First-principles data

Crystal	Space group	System	Method	Remark	Result	lab value
rhombohedral NiFe(11-20) surface	R-3m, No. 166	7.4 Å film	PBE	doubtful: it includes the strain energy of another functional's geometry	surface formation energy 2.19 J m⁻²	-
monoclinic Al4P2AsSb	Cm, No. 8	-	PET-OMAD-S (machine-learned potential)	-	formation energy per atom -0.38 eV/atom	-
rhombohedral Cs4PBr	R-3m, No. 166	-	PBE	-	DOS within ~0.4 eV of EF 0.222 states/eV per atom	-
tetragonal Hf2Au(001) surface	I4/mmm, No. 139	5.8 Å film	PBEsol	-	surface formation energy 2.88 J m⁻²	-
cubic Fe	Fm-3m, No. 225	-	PBEsol	doubtful	volume 10.0 Å³/atom	volume = 11.58 Å³/atom (diffraction)
PbSnI6	R3	-	rev-vdW-DF2	-	calculated electronic band gap 0.52 eV	-
orthorhombic HfZr2TiO8	Fmm2, No. 42	nitrogen incorporated on the oxygen sublattice (4-fold site), 1 in 16	r²SCAN	-	total spin moment per cell 0.999 μB; maximum atom-resolved spin moment 0.501 μB	-
rhombohedral Zr4MoC5	R-3m, No. 166	neutral vacancy on the carbon sublattice (site 3 of 3), 30-atom cell	PBE	-	DOS within ~0.4 eV of EF 0.240 states/eV per atom	-
orthorhombic GeSe	-	2D form, 2 layers	PBE	-	VBM depth below vacuum 4.50 eV	GeSe (orthorhombic (GeS-type, Pnma)): ionisation energy = 5.47 eV (photoemission)
PtLiAgH2	C2/c	-	PBEsol	-	DOS within ~0.4 eV of EF 0.109 states/eV per atom	-
Ga5As4Sb	Cm	(010) surface, 4.1 Å film	PBE	-	surface formation energy 0.41 J m⁻²	-
tetragonal BaCaSn2O6	I-42m, No. 121	-	PBE	-	calculated electronic band gap 1.44 eV	-
cubic Mg4SnSiO8	F-43m, No. 216	-	PBE	-	lattice constant a 8.433 angstrom	-
tetragonal PdPb2	I4/mcm, No. 140	-	PBEsol	-	DOS within ~0.4 eV of EF 0.484 states/eV per atom	-
monoclinic ordered Ga0.8Al0.2As	Cm, No. 8	-	PBE	without LO-TO splitting	maximum zone-center phonon frequency (no LO-TO splitting) 348 1/cm	-
NiAl	-	(110) film, about 12 Å thick, with Pt for the outermost Al	PBE	-	work function Φ 5.13 eV	-
HfSTe	-	vanadium incorporated on the hafnium sublattice in a sheet, under +2% of biaxial strain in its plane, 25% V	PBEsol+U	doubtful: the moment doesn't fit the electron count, so bands are partly filled on this k-mesh	total spin moment per cell 2 μB; maximum atom-resolved spin moment 2.011 μB	-
trigonal HfZr2N3(10-10) surface	P-3m1, No. 164	5.5 Å film	PET-OMat-S (machine-learned potential)	-	surface formation energy 2.35 J m⁻²	-
rhombohedral GeSb2Se2Te2(10-11) surface	R-3m, No. 166	10.6 Å film	SevenNet-l3i5 (machine-learned potential)	-	surface formation energy 0.06 J m⁻²	-
rhombohedral TiWC2(11-20) surface	R-3m, No. 166	7.6 Å film	r2SCAN+rVV10	-	calculated electronic band gap 0.00 eV	-
monoclinic HfInC2	P2/m, No. 10	-	MS2	doubtful: it includes the strain energy of another functional's geometry	formation energy per atom 0.38 eV/atom	-
L12 Fe3Pt	Pm-3m	(111) surface, 8.5 Å film	WC	doubtful	DOS within ~0.2 eV of EF 1.209 states/eV per atom	-
tetragonal MgTa2O6	P4_2/mnm, No. 136	-	PBE	-	volume 11.7 Å³/atom	volume = 11.38 Å³/atom (diffraction)
orthorhombic ordered Ge0.5Si0.5O2(100) surface	Cmmm, No. 65	9.2 Å film	PBE	-	CBM depth below vacuum 5.42 eV	-
hexagonal ordered Ge0.25Si0.75	P-6m2, No. 187	phosphorus incorporated on the silicon sublattice (site 3 of 3), 16.7% P	PBEsol	doubtful	total spin moment per cell 0.122 μB; maximum atom-resolved spin moment 0.018 μB	-
tetragonal CePt2Si2(100) surface	P4/nmm, No. 129	4.2 Å film	PBEsol	-	DOS within ~0.2 eV of EF 1.716 states/eV per atom	-
TiMoP	Pmn21	-	PET-OMat-S (machine-learned potential)	-	formation energy per atom -0.83 eV/atom	-
α-NiS(11-20) surface	-	6.8 Å film	PBE	-	DOS within ~0.4 eV of EF 1.040 states/eV per atom	-
orthorhombic CdInGaSe4	P222, No. 16	-	r²SCAN	-	volume 27.6 Å³/atom	-
cubic LaY3Al4O12	Im-3m, No. 229	-	HSE06@PBE	-	calculated electronic band gap 4.78 eV	-
rhombohedral InAlO3	R32, No. 155	nitrogen incorporated on the oxygen sublattice (next to 2 Al and 2 In), 16.7% N	PBEsol	-	total spin moment per cell 1 μB	-
Cd3STe2	I-4m2	(100) surface, 6.8 Å film	PBEsol	-	CBM depth below vacuum 4.18 eV	-